Calculated properties

compound  space group  case  theory  remark  result  measured
Cu3NbS2Te2  Cmm2  neutral Nb interstitial, 32-atom cell  PBEsol  -  calculated maximum bandgap in the neighbourhood of the Fermi energy 0.240 eV; calculated E_LUMO − E_HOMO 0.024 eV  -
FeVP2O8F2  P-1  -  HSE06  -  calculated maximum bandgap in the neighbourhood of the Fermi energy 2.438 eV; calculated E_LUMO − E_HOMO 2.438 eV; maximum site-projected spin moment 4.317 μ_B  -
magnesium cadmium zinc telluride (Mg2CdZnTe4)  Amm2  -  HSE06  -  calculated maximum bandgap in the neighbourhood of the Fermi energy 2.264 eV; calculated E_LUMO − E_HOMO 2.264 eV  -
barium iron niobate  Fm-3m  neutral Nb monovacancy, 40-atom cell  LAK  not the ground state  calculated maximum bandgap in the neighbourhood of the Fermi energy 0.658 eV; calculated E_LUMO − E_HOMO 0.000 eV  -
silver mercury aluminum telluride (AgHg2AlTe4)  I-42m  Zn substituting for Hg, 1 in 8  sX-LDA  -  calculated maximum bandgap in the neighbourhood of the Fermi energy 0.796 eV; calculated E_LUMO − E_HOMO 0.796 eV  -
barium calcium magnesium telluride (BaCaMgTe3)  Cmcm  neutral Ca-on-Mg antisite defect, 36-atom cell  GW (G0W0 from PBEsol)  -  calculated maximum bandgap in the neighbourhood of the Fermi energy 2.404 eV; calculated E_LUMO − E_HOMO 2.404 eV  -
24R-SiC  R3m  -  GFN1-xTB (tight binding)  -  calculated maximum bandgap in the neighbourhood of the Fermi energy 2.135 eV; calculated E_LUMO − E_HOMO 2.135 eV  band gap 2.73 eV (24-layer polytype, optical)
sodium calcium aluminum phosphide (Na3Ca3AlP4)  P6_3mc  neutral P-on-Al antisite defect, 44-atom cell  r²SCAN+rVV10  -  calculated maximum bandgap in the neighbourhood of the Fermi energy 0.510 eV; calculated E_LUMO − E_HOMO 0.194 eV  -
Pb7SSe2Te4  P1  neutral S-on-Pb antisite defect (site 1 of 7), 28-atom cell  SCAN+rVV10  -  calculated maximum bandgap in the neighbourhood of the Fermi energy 0.440 eV; calculated E_LUMO − E_HOMO 0.440 eV  -
Pb7S2Se5  C2/m  -  HSE06  -  calculated maximum bandgap in the neighbourhood of the Fermi energy 0.779 eV; calculated E_LUMO − E_HOMO 0.779 eV  -
MgCdZn2O4  Cmmm  -  r²SCAN+SOC  -  calculated maximum bandgap in the neighbourhood of the Fermi energy 1.539 eV; calculated E_LUMO − E_HOMO 1.539 eV  -
Ag3PSe4  Pmn2_1  vanadium substituting for Ag (site 1 of 2), 16.7% V  HSE06  -  calculated maximum bandgap in the neighbourhood of the Fermi energy 0.598 eV; calculated E_LUMO − E_HOMO 0.598 eV  -